{"formula": "cubic GaCa3O", "sg": "Pm-3m, no. 221", "xc": "r²SCAN", "E_f [eV per atom]": -1.52}
{"formula": "CaHf2(CN2)2N2", "sg": "R-3m", "xc": "HSE", "calculated smallest direct band-gap energy Eg,dir [eV]": 3.82, "calculated E_gap with SO coupling [eV]": 3.75}
{"formula": "(110)-oriented orthorhombic Tl3Pd5 surface", "sg": "Pbcm, no. 57", "xc": "r²SCAN", "surface energy per unit area [J/m^2]": 0.88}
{"formula": "monoclinic Ti12O25", "sg": "Cm, no. 8", "case": "V_Ti^{×} center, μ_Ti at the Ti-rich limit", "xc": "r²SCAN", "formation energy E_f [eV]": 12.77}
{"formula": "TlSc3S5", "sg": "P21/m", "xc": "HSE", "calculated smallest direct band-gap energy Eg,dir [eV]": 2.16, "calculated E_gap with SO coupling [eV]": 2.10}
{"formula": "monoclinic Mn16Ca7SiAs16", "sg": "Cm, no. 8", "xc": "HSE", "calculated band-gap energy [eV]": 0.81}
{"formula": "Li2Sr4BiAsTe2", "sg": "Pmmn", "case": "neutral Te vacancy", "xc": "r²SCAN+rVV10", "total magnetic moment change ΔM upon vacancy formation [μB]": 0.00}
{"formula": "trigonal silver iodide (AgI)", "sg": "P-3m1, no. 164", "case": "(10-12) facet", "xc": "r²SCAN+rVV10", "surface energy per unit area [J/m^2]": 0.20}
{"formula": "rhombohedral ordered Sr0.5Ca0.5HfO3", "sg": "R3, no. 146", "xc": "r²SCAN+rVV10", "density ρ [g/cm³]": 7.27, "cohesive energy per atom [eV per atom]": 7.15}
{"formula": "orthorhombic rhodium germanide (RhGe)", "sg": "Pnma, no. 62", "case": "(011) facet", "xc": "r²SCAN", "r2SCAN E_ads(CH4, molecular) [eV]": -0.07}
{"formula": "ferroelectric LiTaO3", "sg": "R3c", "xc": "HSE", "calculated band-gap energy [eV]": 5.41, "measured": "band gap 4.8 eV (powder, UV-vis diffuse reflectance)"}
{"formula": "orthorhombic Bi4LaCs5Te10", "sg": "Cmcm, no. 63", "xc": "HSE", "calculated band-gap energy [eV]": 2.05}
{"formula": "rhombohedral calcium orthovanadate (Ca3V2O8)", "sg": "R-3c, no. 167", "xc": "r²SCAN", "density ρ [g/cm³]": 3.37, "cohesive energy per atom [eV per atom]": 6.04, "measured": "Ca3V2O8 (R3c): density 3.177 g/cm³ (X-ray density)"}
{"formula": "orthorhombic HfCo2Ge", "sg": "Cmcm, no. 63", "xc": "r²SCAN", "maximum local magnetic moment [μB]": 1.35, "saturation magnetization [T]": 0.00, "magnetic energy difference ΔE = E_other − EFM (lowest-energy other order) [meV per magnetic atom]": -155}
{"formula": "rhombohedral Hf5Sc5C2N8", "sg": "R-3m, no. 166", "xc": "r²SCAN", "net magnetic moment μ [μB per atom]": 0.00}
{"formula": "BaSr3Te2Se2", "sg": "R-3m", "xc": "r²SCAN", "volume per atom [A^3/atom]": 35.8}
{"formula": "(001)-oriented scheelite-type zirconium germanate surface", "case": "on: cation", "xc": "r²SCAN", "adsorption energy of H2O at a cation site [eV]": -1.05, "adsorption energy of NH3 at a cation site [eV]": -0.98, "ΔΔE_ads(H2O − NH3) at a metal/metalloid ion site [eV]": -0.07}
{"formula": "(10-12)-oriented trigonal W2As3S4 surface", "sg": "P312, no. 149", "xc": "r²SCAN+rVV10", "remark": "may be polar", "surface energy per unit area [J/m^2]": 0.91}
{"formula": "Fe7Ni8Ge8", "sg": "F-43m", "xc": "r²SCAN", "density ρ [g/cm³]": 7.19, "energy above the convex hull of competing phases [meV per atom]": 135, "cohesive energy per atom [eV per atom]": 4.44, "Fermi-level density of states [per eV per atom]": 0.19}
{"formula": "La3Bi5O12", "sg": "P-1", "xc": "r²SCAN+U", "volume per atom [A^3/atom]": 18.1}
{"formula": "orthorhombic Hf2O3Te", "sg": "Pca21, no. 29", "xc": "r²SCAN+rVV10", "net magnetic moment μ [μB per atom]": 0.00}
{"formula": "monoclinic CdLi2SiTe2S2", "sg": "C2, no. 5", "xc": "derived from HSE06, and from the study of doping limits (r²SCAN, against HSE06's band edges)", "energy difference between the n-type and p-type doping limits [eV]": 0.76}
{"formula": "monoclinic As2Se2S", "sg": "C2/m, no. 12", "xc": "r²SCAN+D4", "net magnetic moment μ [μB per atom]": 0.00}
{"formula": "ScHfO3(OH)", "sg": "P21/c", "xc": "r²SCAN", "E_f [eV per atom]": -3.20}